Calculated properties

With PBE+U, we obtain for Pb2NiF6 (Cmce) a largest on-site spin moment of 1.840 Bohr magnetons. With PBEsol, we obtain for C₉Ge₅SiSn₃ (P31m) ((0001)-plane biaxial strain: -2%) a conduction-band effective mass of 0.32 mₑ. Calculations on Mn2Fe5 (R-3m) (+1.5% uniaxial strain along [0001]) with MACE-MPA-0 (machine-learned potential) yield a strain energy of 1.559 meV/atom and a longitudinal stress in uniaxial tension (+) or compression (−) of 3.014 GPa. Calculations on palladium nickel silicide (PdNiSi) (F4̄3m) with PET-OMat-S (machine-learned potential) (remark: without LO-TO splitting) yield a highest Γ-point phonon frequency of 280 cm⁻¹. With PBEsol, we obtain for Hf₂O₈SiSn (Imm2) a conduction-band effective mass of 0.49 mₑ. Calculations on a sheet of Hf3Zr2S10 (+1.5% uniaxial strain along a shortest lattice vector) with PBEsol yield an E_vac − E_VBM of 6.3 eV. Calculations on Ti₂TaAlRu₄ intermetallic (P4/mmm) with PET-OMat-S (machine-learned potential) (remark: without LO-TO splitting) yield a highest Γ-point phonon frequency of 358 cm⁻¹. With SCAN, we obtain for strontium ruthenium oxide (SrRuO₃) (Pm3̄m) (in the SrHfO₃ lattice) a mean density of states in a window of roughly ±0.2 eV centred on E_F of 0.292 states/eV per atom, a spin polarisation of the electronic states near the Fermi level of -57.10 % and a largest on-site spin moment of 1.613 Bohr magnetons. Measurements on SrRuO3 (Pnma) find an ordered moment of 1.4 μB (for Ru, at a low temperature, by neutron diffraction, on a powder).